DFT results

| compound | symmetry | method | remark | result | experimental value |
|---|---|---|---|---|---|
| GaSc4Te2 | I4/mcm | GGA-PBE | - | maximum local moment m_max 0.34 Bohr magnetons; μ0M 0.16 T; abs((N_↑ − N_↓)/(N_↑ + N_↓)) at EF 18 %; energy advantage of parallel spin alignment over the best alternative arrangement 2.1 meV per magnetic atom | - |
| CoF8Pb | Cmmm | r2SCAN+U | - | maximum local moment m_max 2.30 Bohr magnetons; μ0M 0.00 T; energy advantage of parallel spin alignment over the best alternative arrangement -7.1 meV per magnetic atom | - |
| FeIr5Mn3Sc | I41md | r²SCAN | - | maximum local moment m_max 3.55 Bohr magnetons; μ0M 0.03 T; abs((N_↑ − N_↓)/(N_↑ + N_↓)) at EF 1 %; energy advantage of parallel spin alignment over the best alternative arrangement -304 meV per magnetic atom | - |
| V3HBr5 | Cmcm | r2SCAN+U+rVV10 | the magnetic order is undecided | maximum local moment m_max 2.20 Bohr magnetons; μ0M 0.16 T | - |
| Ag4Cl12Mn2Na | P-1 | r2SCAN+U+rVV10 | - | maximum local moment m_max 4.45 Bohr magnetons; μ0M 0.03 T; energy advantage of parallel spin alignment over the best alternative arrangement -5 meV per magnetic atom | - |
| CuO3Sc | R3c | r²SCAN | - | maximum local moment m_max 0.85 Bohr magnetons; μ0M 0.00 T; energy advantage of parallel spin alignment over the best alternative arrangement -186.7 meV per magnetic atom | - |
| Ga2Se4V | P-3m1 | r2SCAN+rVV10 | - | maximum local moment m_max 2.36 Bohr magnetons; μ0M 0.00 T | - |
| NbCo2Pt | I-4m2 | r2SCAN+rVV10 | - | maximum local moment m_max 1.64 Bohr magnetons; μ0M 0.48 T; abs((N_↑ − N_↓)/(N_↑ + N_↓)) at EF 29 %; energy advantage of parallel spin alignment over the best alternative arrangement 34 meV per magnetic atom | - |
| Na2O6TeV | P21/c | r²SCAN | - | maximum local moment m_max 0.79 Bohr magnetons; μ0M 0.11 T; energy advantage of parallel spin alignment over the best alternative arrangement 5 meV per magnetic atom | - |
| Cr2VO6 | P21 | r2SCAN+U+rVV10 | - | maximum local moment m_max 2.10 Bohr magnetons; μ0M 0.67 T; abs((N_↑ − N_↓)/(N_↑ + N_↓)) at EF 100 %; energy advantage of parallel spin alignment over the best alternative arrangement 14 meV per magnetic atom | - |
| lithium nickel phosphate | Pc | r2SCAN+U | - | maximum local moment m_max 1.67 Bohr magnetons; μ0M 0.00 T; energy advantage of parallel spin alignment over the best alternative arrangement -4 meV per magnetic atom | LiNiPO4 (olivine, Pnma): ordered moment 2.2 μB (for Ni) |
| Ba2SrFe2O6 | I4/mmm | r²SCAN | - | maximum local moment m_max 3.60 Bohr magnetons; μ0M 0.00 T; energy advantage of parallel spin alignment over the best alternative arrangement -244.4 meV per magnetic atom | - |
| copper germanate | Pnma | r²SCAN | - | maximum local moment m_max 0.64 Bohr magnetons; μ0M 0.00 T; energy advantage of parallel spin alignment over the best alternative arrangement -48.9 meV per magnetic atom | - |
| Br6KMnW | Cm | r2SCAN+U+rVV10 | - | maximum local moment m_max 4.51 Bohr magnetons; μ0M 0.00 T | - |
| HfO6ReSr2 | P21/c | r²SCAN | - | maximum local moment m_max 0.95 Bohr magnetons; μ0M 0.18 T | - |
| NbSbTe2 | P-3m1 | r2SCAN+rVV10 | the magnetic order is undecided | maximum local moment m_max 0.40 Bohr magnetons; μ0M 0.00 T; abs((N_↑ − N_↓)/(N_↑ + N_↓)) at EF 0.0 %; energy advantage of parallel spin alignment over the best alternative arrangement -1 meV per magnetic atom | - |